First-principles data

| Formula | Space group | Case | measured | Theory | Remark | Result |
|---|---|---|---|---|---|---|
| S4 Sn1 Ti1 | I-4m2 | - | - | DFT-PBE | doubtful | direction-averaged optical dielectric constant 14.83; directionally averaged long-wavelength refractive index 3.851 |
| hafnium zirconate | Cmmm | -3% biaxial strain in the (001) plane | - | DFT-PBEsol | - | direction-averaged optical dielectric constant 4.994; directionally averaged long-wavelength refractive index 2.235 |
| SnSiO4 | Cmmm | +0.8% biaxial strain in the (100) plane | - | r²SCAN+D3(BJ) | - | direction-averaged optical dielectric constant 3.918 |
| A-type yttrium sesquioxide | - | +4.5% shear strain between [11-20] and [0001] | unstrained Y2O3 (Ia-3): electronic permittivity 3.64 | DFT (LDA) | - | direction-averaged optical dielectric constant 4.485 |
| zirconium disulphide | P42/nmc | - | ZrS2 (CdI2 type, P-3m1): electronic permittivity 9.23 (in the basal plane, 298 K, infrared reflectance); ZrS2 (P-3m1): refractive index 1.74 (along c) | DFT-r2SCAN | doubtful | direction-averaged optical dielectric constant 11.51; directionally averaged long-wavelength refractive index 3.393 |
| B3 magnesium monoxide | - | on the lattice of ZnO | unstrained MgO (Fm-3m): refractive index 1.7 (approximate); unstrained MgO (cubic, Fm-3m): electronic permittivity 2.964 | DFT-PBEsol | doubtful | direction-averaged optical dielectric constant 3.051; directionally averaged long-wavelength refractive index 1.747 |
| MgTe | Fm-3m | - | - | DFT-PBE | - | direction-averaged optical dielectric constant 8.877 |
| B1 aluminium nitride | - | +1% biaxial strain in the (111) plane | unstrained AlN (P63mc): electronic permittivity 4.6; unstrained AlN (wurtzite, P63mc): refractive index 2.1 (at 555 nm, 300 K) | DFT-PBE | - | direction-averaged optical dielectric constant 5.114; directionally averaged long-wavelength refractive index 2.261; ne − no -0.016 |
| Au1 Cs1 Se1 | Cmcm | +3.6% uniaxial strain along [100] | - | DFT-PBE | - | direction-averaged optical dielectric constant 4.214; directionally averaged long-wavelength refractive index 2.053 |
| vacancy-ordered layered perovskite caesium bismuth bromide | - | +4.5% uniaxial strain along [1-100] | - | DFT-r2SCAN | - | direction-averaged optical dielectric constant 3.619; directionally averaged long-wavelength refractive index 1.902 |
| zinc silicon nitride | R3m | - | - | DFT-PBEsol | doubtful | direction-averaged optical dielectric constant 6.144 |
| CdHgBe2S4 | P3m1 | -1.5% uniaxial strain along [0001] | - | DFT-PBEsol | doubtful | direction-averaged optical dielectric constant 6.731 |
| PbFCl-type SrFCl | - | - | electronic permittivity 2.645 (along c), refractive index 1.627 (at 589 nm, least principal value) | PBE+D4 | - | direction-averaged optical dielectric constant 2.866; directionally averaged long-wavelength refractive index 1.693; ne − no -0.018 |
| CdCl2 | Fm-3m | - | CdCl2 (R-3m): refractive index 1.714 (at 589 nm, least principal value) | PBE+D2 | - | direction-averaged optical dielectric constant 4.381; directionally averaged long-wavelength refractive index 2.093; ne − no 0.000 |
| As2 Hg1 O6 | P-31m | +1.5% biaxial strain in the (0001) plane | - | DFT-PBEsol | doubtful | direction-averaged optical dielectric constant 5.243; directionally averaged long-wavelength refractive index 2.290 |
| rock salt magnesium monosulfide | Fm-3m | - | electronic permittivity 5.11 (rock-salt), refractive index 2.271 (B1, at 589 nm) | DFT (LDA) | - | direction-averaged optical dielectric constant 5.508; directionally averaged long-wavelength refractive index 2.347; ne − no 0.000 |